With r²SCAN, we obtain for hexagonal Ta-Mo-Fe compound TaMoFe₄ in P6₃mc a cell volume per atom of 13.3 A^3/atom.

With r²SCAN+rVV10, we obtain for triclinic Bi₂IrO₇ (bismuth iridium oxide) in P1̄ a cell volume per atom of 13.2 A^3/atom.

With r²SCAN, we obtain for trigonal Ba₂₃Ca₁₇O₄₀ (barium calcium oxide) in P3 (spin polarization neglected) a cell volume per atom of 18.5 A^3/atom.

Calculations on V2SiS4 in Fd-3m with r²SCAN yield a cell volume per atom of 17.6 A^3/atom.

Calculations on tetragonal Cu₄Mg₃Fe₂Al₈Te₂₀ in I4̄2m with r²SCAN yield a cell volume per atom of 30.1 A^3/atom.

With r²SCAN, we obtain for rhombohedral Cr₃IrS₆ (chromium iridium sulfide) in R3̄ a cell volume per atom of 17.1 A^3/atom.

Calculations on cubic Hf-Fe-Zn compound HfFeZn₂ in Fm3̄m with r²SCAN yield a cell volume per atom of 15.2 A^3/atom.

Calculations on trigonal Mn₃ReO₈ (manganese rhenium oxide) in P3̄m1 with r²SCAN yield a cell volume per atom of 10.3 A^3/atom.

Calculations on rhombohedral Re₃B (rhenium boride) in R3̄c with r²SCAN yield a cell volume per atom of 12.8 A^3/atom. Experimentally, Re3B (Cmcm) has a volume of 12.21 Å³/atom (diffraction).

Calculations on Zr3O2 in Cm with r²SCAN yield a cell volume per atom of 14.9 A^3/atom.

With r²SCAN, we obtain for orthorhombic SrNb₂O₆ (strontium niobium oxide) in Amm2 a cell volume per atom of 13.8 A^3/atom. As measured, SrNb2O6 (P21/c) has a volume of 13.18 Å³/atom (diffraction).

With r²SCAN, we obtain for cubic Zn₂HfO₄ (zinc hafnium oxide) in Fd3̄m a cell volume per atom of 11.6 A^3/atom.

Calculations on La5Sb4P in R3m with r²SCAN+rVV10 yield a cell volume per atom of 33.3 A^3/atom.

With r²SCAN+D4, we obtain for tetragonal Ag₂HgGeTe₄ in I4̄2m a cell volume per atom of 31.8 A^3/atom.

With r²SCAN, we obtain for rhombohedral Fe-Ru compound FeRu in R3̄m a cell volume per atom of 13.0 A^3/atom.

Calculations on SrW4Ge in P-6m2 with r²SCAN yield a cell volume per atom of 19.5 A^3/atom.

Calculations on rhombohedral CuMgCrTe₃ (copper magnesium chromium telluride) in R3m with r²SCAN+rVV10 yield a cell volume per atom of 24.4 A^3/atom.

With r²SCAN, we obtain for monoclinic TiGeRuO₆ in Pc a cell volume per atom of 10.1 A^3/atom.

With r²SCAN+U, we obtain for orthorhombic Ba₃Ni₂O₅ (barium nickel oxide) in Cmce a cell volume per atom of 17.2 A^3/atom.

With r²SCAN, we obtain for orthorhombic TlPr₂MnTe₅ (thallium praseodymium manganese telluride) in Pmmn a cell volume per atom of 33.1 A^3/atom.

Calculations on triclinic PtSi₂As₄ in P1̄ with r²SCAN+rVV10 yield a cell volume per atom of 21.6 A^3/atom.

Calculations on Na4MoO4 in Cmcm with r²SCAN yield a cell volume per atom of 14.2 A^3/atom.

With r²SCAN+rVV10, we obtain for monoclinic Sn₂RuSe₆ (tin ruthenium selenide) in Pm a cell volume per atom of 23.3 A^3/atom.

Calculations on tetragonal K₂Zn₃Po₄ in P4̄m2 (spin polarization neglected) with r²SCAN yield a cell volume per atom of 33.8 A^3/atom.